First-principles data

## NaTlO2 in R-3m, at 1.5 GPa
GGA-PBEsol results
CBM effective mass: 0.23 m_0

## In2AlP3 in I-4m2
PBE+D3(BJ) results
CBM effective mass: 0.11 m_0

## In2MgS4 in Fd-3m
MS2 results
CBM effective mass: 0.39 m_0

## AlBN2 in P-4m2, sheared by +1.5% between the [001] and [100] axes
r²SCAN results
CBM effective mass: 0.42 m_0

## magnesite (MgCO3) in R-3c, +0.5% isotropic strain within the (0001) plane
GGA-PBEsol results
CBM effective mass: 1.17 m_0

## half-Heusler NiHfSi
PBEsol+SOC results
CBM effective mass: 0.62 m_0

## 3C-SiC in F-43m, uniaxial strain ∥ [110]: +2%
rSCAN results
remark: doubtful: the result may have an error that comes from the set-up or the analysis
CBM effective mass: 0.30 m_0
experiment: unstrained SiC (zincblende, F-43m): electron mass = 0.31 m_e

## YNaCs2Br6 in Fm-3m, constrained to the Cs2NaYCl6 lattice
GGA-PBEsol results
CBM effective mass: 0.81 m_0

## CaC2 in I4/mmm, at 15 GPa
GGA-PBE results
CBM effective mass: 0.39 m_0

## InLiO2 in I4_1/amd, +1% isotropic strain within the (001) plane
GGA-PBEsol results
CBM effective mass: 0.29 m_0

## HfSiC2 in R3m, uniaxial strain ∥ [0001]: -2%
r²SCAN results
remark: doubtful
CBM effective mass: 0.51 m_0

## Mg2BaSb2 in P-3m1
LDA (VWN) results
CBM effective mass: 0.32 m_0

## CuAu-type In0.5Ga0.5P
GGA-PBEsol results
CBM effective mass: 0.08 m_0
experiment: In0.5Ga0.5P (alloy, F-43m): electron mass = 0.092 m_e (film, optically detected cyclotron resonance)

## Au3CsTe2 in P-3m1
SCAN results
CBM effective mass: 0.29 m_0

## YGaN2 in P-4m2
WC results
CBM effective mass: 0.22 m_0

## tetragonal PbTiO3 in P4mm, +1% biaxial strain in the (001) plane
vdW-DF2 results
remark: doubtful
CBM effective mass: 0.81 m_0

## Al3InSb4 in P-43m
LDA results
remark: doubtful
CBM effective mass: 0.12 m_0

## B2NP in P-4m2, -1.5% biaxial strain in (001), no Poisson relaxation
r²SCAN results
remark: doubtful
CBM effective mass: 0.31 m_0

## ZnTe in F-43m, +2% uniaxial strain along [111]
GGA-PBE results
CBM effective mass: 0.09 m_0
experiment: unstrained ZnTe (F-43m): electron mass = 0.12 m_e (average weighted mass)

## rocksalt LiCl in Fm-3m, at 6 GPa
GGA-PBE results
CBM effective mass: 0.42 m_0

## rock-salt NaF in Fm-3m
r2SCAN+D4 results
CBM effective mass: 0.57 m_0

## In3P2As in I-4m2
GGA-PBEsol results
remark: doubtful: the gap is so narrow that the bands may be inverted
CBM effective mass: 0.02 m_0

## BeTe in F-43m, -1% uniaxial strain along [111]
PW91 results
CBM effective mass: 0.37 m_0

## BeBa2N2 in I4/mmm
TPSS results
remark: doubtful
CBM effective mass: 0.46 m_0

## c-BAs, uniaxial strain ∥ [111]: +4.5%
LDA results
CBM effective mass: 0.33 m_0

## V2LuLaO8 in I-4m2
GGA-PBEsol results
CBM effective mass: 1.16 m_0

## wurtzite AlN, +1% isotropic strain within the (0001) plane
LDA results
CBM effective mass: 0.30 m_0

## B4PAsSb2 in I-42m
LDA results
CBM effective mass: 0.31 m_0

## CdCS3 in R-3c
mBJ results
CBM effective mass: 0.67 m_0

## ZrSiC2 in P3m1
LDA (VWN) results
remark: doubtful
CBM effective mass: 0.24 m_0

## cubic CdS in F-43m, -3.6% isotropic strain within the (001) plane
GGA-PBEsol results
CBM effective mass: 0.11 m_0
experiment: unstrained CdS (P63mc): electron mass = 0.2 m_e (300 K)

## rhombohedral TiBaO3 in R3m
GGA-PBE results
CBM effective mass: 0.94 m_0
experiment: TiBaO3 (phase not stated): electron mass = 10 m_e (smallest effective mass, slightly oxygen-deficient)